Simulation summary

DFT-PBEsol run on ordered Ta0.5Nb0.5N (Pc) (remark: doubtful) finished: me* = 0.50 m_e
LAK run on orthorhombic perovskite neodymium gallate finished: largest local magnetic moment (spin contribution) = 2.731 Bohr magnetons; vs measured: ordered moment = 1.1 μB (for Nd, roughly, below about 1 K, by neutron diffraction, on a powder)
DFT-PBEsol run on Sn3CdS4 (Pm-3m) finished: N(E) within ~0.2 eV of EF = 0.161 states/eV per atom
DFT-PBEsol run on Hf3Mo4N7 (C2/m) finished: N(E) within ~0.4 eV of EF = 0.465 states/eV per atom
DFT-PBEsol run on Mg4Ta2Pd3Pt3 (P4/mmm) finished: volume = 16 Å³ per atom
r²SCAN+SOC run on Nb8Al (I4/mmm), on the lattice of Nb8In finished: N(E) within ~0.2 eV of EF = 1.081 states/eV per atom
PBEsol+SOC run on Pd9NiAg2 (P4/mmm), -3% biaxial strain in the (001) plane (remark: doubtful: the k-mesh, or the interpolation on it, may be too coarse) finished: largest local magnetic moment (spin contribution) = 0.726 Bohr magnetons
DFT (LDA) run on MnAs (manganese arsenide) (Pnma), lattice parameters set to MnP values finished: magnetic moment per atom = 0.5 Bohr magnetons per atom; vs measured: unstrained MnAs (hexagonal NiAs-type, P63/mmc): saturation moment per atom = 1.7 μB (single crystal, 0 K, magnetization)